According to r²SCAN, the (112̄0) surface plane of ordered Ba₀.₅Sr₀.₅Te (space group R3̄m, rhombohedral) (t_film = 9.6 Å) has a calculated minimum direct band gap of 2.177 eV.
According to HSE, Sr2Cu2ZnO2Se2 (space group I4/mmm) has a calculated minimum direct band gap of 1.885 eV. In the lab, it shows a band gap of 2.2 eV.
At the GGA-PBEsol level, the (001) surface of CdGa2SnO6 (space group C2/c) (8.3 Å film) shows a calculated minimum direct band gap of 0.801 eV.
According to HSE, the (100) surface plane of K₂MgGeS₄ (space group C2, monoclinic) (t_film = 3.5 Å) has a calculated minimum direct band gap of 3.206 eV.